First-principles data

[GGA-PBE] dolerophanite (copper(II) oxysulfate): cell volume per atom = 13 Å³/atom [observed: volume 11.94 Å³/atom (diffraction)]
[revTPSS] B2 ScRu (Pm-3m): cell volume per atom = 16 Å³/atom [observed: volume 16.43 Å³/atom (diffraction)]
[optB88-vdW] α-moly disilicide: cell volume per atom = 14 Å³/atom [observed: volume 13.42 Å³/atom (diffraction)]
[r²SCANh] Al2W3O12 (aluminium tungstate) (No. 60): lattice parameter a = 12.587 angstrom, lattice parameter b = 9.055 angstrom, cell length c = 9.139 angstrom
[r²SCAN] Cs2HfF6 (P-3m1): highest vibrational frequency at Γ including longitudinal-transverse optical splitting = 590 cm-1
[HSE] titanite (calcium titanosilicate) (No. 15): enthalpy of formation = -3.2 eV per atom [observed: CaTiSiO5 (titanite, P21/c): formation enthalpy -2596.7 kJ/mol (298.15 K)]
[SCAN] MoSi2-type OsAl2: lattice parameter a = 3.136 angstrom, cell length c = 8.306 angstrom [observed: a = 3.162, c = 8.302 Å]
[GGA-PBEsol] K2O2 (Cmce): enthalpy of formation = -1.1 eV per atom [observed: formation enthalpy -494.1 kJ/mol (298.15 K)]
[BEEF-vdW] Cs3Cu2I5 (Pnma): lattice parameter a = 10.636 angstrom, lattice parameter b = 11.984 angstrom, cell length c = 14.852 angstrom [observed: a = 10.174, b = 11.653, c = 14.362 Å (diffraction, on the paper's own axes)]
[GGA-PBEsol] C15 GdFe2 (Fd-3m): Gd spin moment = 7.20 μB, Fe spin moment = 1.77 μB
[SCAN] rock-salt TiN (Fm-3m) (remark: without LO-TO splitting): maximum zone-center phonon frequency (no LO-TO splitting) = 531 cm-1
[LDA] LiH (Fm-3m): cell volume per atom = 7 Å³/atom [observed: volume 8.16 Å³/atom (diffraction)]
[r²SCAN+D4] hexagonal Laves phase NbFe2: magnetization M = 1.5 μB/atom
[GGA-PBEsol] NaCl-type thulium monoarsenide: cell volume per atom = 23 Å³/atom [observed: volume 23.28 Å³/atom (diffraction)]
[r²SCAN+rVV10] triclinic cupric tungstate: G_iso = 61.1 GPa, effective isotropic Young modulus Y = 159 GPa, aggregate Poisson's ratio = 0.301, elastic constant C11 = 206 GPa, elastic constant C12 = 118 GPa, elastic constant C13 = 116 GPa
[HSE06+D3] LaAuSb2 (No. 129): cell volume per atom = 24 Å³/atom [observed: volume 25.66 Å³/atom (diffraction)]
[r²SCAN+rVV10] YbCd6 (No. 197): energy required to separate the solid into free neutral atoms = 1.69 eV per atom
[vdW-DF-cx] RbCuZrS3 (No. 63): cell volume per atom = 22 Å³/atom
[r²SCAN+D4] Sc2Al (No. 194): cell volume per atom = 21 Å³/atom
[HSE06, corrected for spin-orbit coupling] HgIn2Te4 (No. 121): calculated band-gap energy = 0.9 eV [observed: band gap 0.9 eV (defect stannite, single crystal, 300 K, direct, E perpendicular to c, electroreflectance)]
[BEEF-vdW] rhombohedral diantimony tritelluride (remark: without LO-TO splitting): maximum zone-center phonon frequency (no LO-TO splitting) = 161 cm-1 [observed: highest zone-centre phonon 165 cm⁻¹ (rhombohedral, Raman spectroscopy)]
[vdW-DF2] Tl2TeI6 (No. 14): enthalpy of formation = -0.4 eV per atom
[revPBE+D3] BaFeF4 (No. 36): enthalpy of formation = -2.9 eV per atom
[r²SCAN] cubic perovskite potassium trifluorocobaltate(II): lattice parameter a = 4.052 angstrom [observed: a = 4.069 Å]
[optB86b-vdW] α-NiS (P63/mmc): enthalpy of formation = -0.4 eV per atom [observed: formation enthalpy -92.8 kJ/mol, or -0.481 eV/atom (NiAs type, 298 K)]
[r²SCAN] otavite (cadmium(II) carbonate): incompressibility = 107 GPa [observed: bulk modulus 97 GPa]
[HSE] cristobalite-type boron orthophosphate: enthalpy of formation = -2.4 eV per atom
[vdW-DF-cx] Ba2YGaTe5 (No. 36): cell volume per atom = 34 Å³/atom [observed: volume 34.73 Å³/atom (153 K, diffraction)]
[HSE06, corrected for spin-orbit coupling] monoclinic thallium gallium selenide (No. 15): calculated minimum direct energy gap = 1.99 eV
[G0W0@r²SCAN, plus r²SCAN's shift by spin-orbit coupling] marcasite-type ruthenium diphosphide (No. 58), on the r2SCAN structure: calculated minimum direct energy gap = 1.37 eV
[LAK] anglesite (PbSO4) (Pnma): lattice parameter a = 8.536 angstrom, lattice parameter b = 5.454 angstrom, cell length c = 7.019 angstrom [observed: a = 8.48 Å (synchrotron powder XRD, on the paper's own axes)]
[LAK] β-nickel monoaluminide: G_iso = 78.3 GPa, effective isotropic Young modulus Y = 203 GPa, aggregate Poisson's ratio = 0.298, elastic constant C11 = 215 GPa, elastic constant C12 = 144 GPa, elastic constant C13 = 144 GPa [observed: shear modulus 71.5 GPa (polycrystal, 295 K), Young's modulus 190 GPa, Poisson's ratio 0.31 (CsCl type (B2)), C11 204.6 GPa (single crystal), C12 143 GPa (B2, single crystal, 298 K)]